Calculated properties

* Sc2Eu2CAs2 [No. 187]: GGA-PBEsol V/N 23 A^3/atom
* PbSnSr2O6 [No. 123], at 6 gigapascals: GGA-PBE V/N 14 A^3/atom
* B1 germanium carbide, (001) in-plane biaxial strain of +3%: GGA-PBEsol V/N 11 A^3/atom
* InGaAsSb [No. 160], uniaxial strain ∥ [0001]: +4.5%: revTPSS V/N 29 A^3/atom
* Ag3Cu3Bi2 [Pmm2]: AM05 V/N 18 A^3/atom
* Al3In3P3Sb2As [No. 39]: PET-MAD-S 1.6 (machine-learned potential) V/N 26 A^3/atom
* Pb3Sn2Si3 [No. 156]: MACE-MPA-0 (machine-learned potential) V/N 31 A^3/atom
* GeGa2Te4 [No. 166]: rev-vdW-DF2 V/N 27 A^3/atom
* ZrHf2Ge2O10 [No. 160]: GGA-PBEsol V/N 10 A^3/atom
* Zr2PbBaO6 [No. 25]: GGA-PBEsol V/N 15 A^3/atom
* PbSiAs2 [No. 160], (0001) in-plane biaxial strain of +1.5%: PBE+D3(BJ) V/N 29 A^3/atom
* β-mercury(II) sulfide: DFT-LDA V/N 25 A^3/atom; vs measured: volume 25.05 Å³/atom (diffraction)
* Ga2NbMn [No. 31]: GGA-PBEsol (remark: not the ground state) V/N 15 A^3/atom
* CuCoGe2 [No. 31]: GGA-PBE V/N 14 A^3/atom
* SiGe3O8 [No. 71], (001) in-plane biaxial strain of -2%: rigid-ion Morse (force field) V/N 9 A^3/atom
* rock salt germanium(II) selenide [No. 225]: PET-MAD-S 1.6 (machine-learned potential) V/N 22 A^3/atom; vs measured: GeSe (Pnma): volume 22.57 Å³/atom (diffraction)
* GaIn2P3 [No. 156]: MACE-MPA-0 (machine-learned potential) V/N 25 A^3/atom
* In2Sc2YN5 [No. 166]: GGA-PBEsol V/N 12 A^3/atom
* HfPbLa2O6 [No. 148], at 1.5 gigapascals: GGA-PBEsol V/N 16 A^3/atom
* WC-type tantalum(III) nitride: AM05 V/N 11 A^3/atom; vs measured: volume 10.78 Å³/atom (diffraction)
* WLa2O6 [No. 121], (001) in-plane biaxial strain of -2%: GGA-PBE V/N 17 A^3/atom; vs measured: unstrained WLa2O6 (Pmn21): volume 15.04 Å³/atom (298 K, diffraction)
* Sn4SSe3 [No. 74]: GGA-PBEsol V/N 25 A^3/atom
* SnSiO4 [No. 20], uniaxial strain ∥ [100]: +2.4%: GGA-PBE V/N 18 A^3/atom
* Ga4Sb3As [No. 215]: GGA-PBEsol V/N 27 A^3/atom
* Nb2Mo2CN3 [No. 139], at 10 gigapascals: GGA-PBEsol V/N 10 A^3/atom
* Co3PO7 [No. 160]: PBE+U V/N 11 A^3/atom
* Al2NP [No. 160]: GGA-PBEsol V/N 15 A^3/atom
* Bi3TiAl2O9 [P4/mmm], at 4 GPa: DFT-LDA V/N 11 A^3/atom
* Pt3Co3Fe2 [No. 115], uniaxial strain ∥ [001]: -1.2%: MACE-MPA-0 (machine-learned potential) V/N 13 A^3/atom
* GaB4N5 [No. 160], (10-10) in-plane biaxial strain of +2%: GFN1-xTB (tight binding) V/N 7 A^3/atom
* AlAgMo3Nb3 [No. 25], uniaxial strain ∥ [010]: +2.4%: PET-OMat-S (machine-learned potential) V/N 17 A^3/atom
* manganese bismuthide [No. 194], (0001) in-plane biaxial strain of +2.4%: AM05 V/N 23 A^3/atom; vs measured: unstrained MnBi (P63/mmc): volume 24.50 Å³/atom (diffraction)